AM05 gives GdAg2 (space group I4/mmm) a formation energy from the elements of -0.28 eV/atom.
B3LYP gives Ag3VO4 (silver orthovanadate) (space group C2/c, No. 15) a formation energy from the elements of -1.33 eV/atom.
vdW-DF-cx gives CoB (cobalt monoboride) (space group Pnma, No. 62) a formation energy from the elements of -0.44 eV/atom.
vdW-DF3-opt2 gives K2AgIn3Se6 (space group C2/c, No. 15) a formation energy from the elements of -0.73 eV/atom.
HSE06+D3 predicts that B2 cesium bromide has a formation energy from the elements of -2.03 eV/atom. When it is measured, the formation enthalpy is -94.3 kcal/mol (CsCl type, 298 K).
rev-vdW-DF2 predicts that B11 TiAg (space group P4/nmm, No. 129) has a formation energy from the elements of -0.07 eV/atom. Experimentally, TiAg (P4/nmm) has a formation enthalpy of -3.199 kJ/mol (powder, direct synthesis calorimetry).
PET-OMat (a learned potential that was trained on PBE), at its own relaxed structure and not DFT's predicts that B2 ScAl (space group Pm-3m, No. 221) has a formation energy from the elements of -0.45 eV/atom.
r2SCAN0 predicts that Ba8Sn4S15 (space group Pca21, No. 29) has a formation energy from the elements of -1.79 eV/atom.
PBE0 gives Cs2MgGe3Se8 (space group P212121, No. 19) a formation energy from the elements of -0.84 eV/atom.
vdW-DF2 predicts that Ti2Ga (space group P63/mmc, No. 194) has a formation energy from the elements of -0.26 eV/atom. Experimentally, it has a formation enthalpy of -117 kJ/mol (powder, 298 K, direct synthesis calorimetry).
DFT-PBE predicts that Li3Al2 (space group R-3m, No. 166) has a formation energy from the elements of -0.19 eV/atom.
SCAN predicts that Na2Zn3(SeO3)4 (space group C2/c) has a formation energy from the elements of -1.33 eV/atom.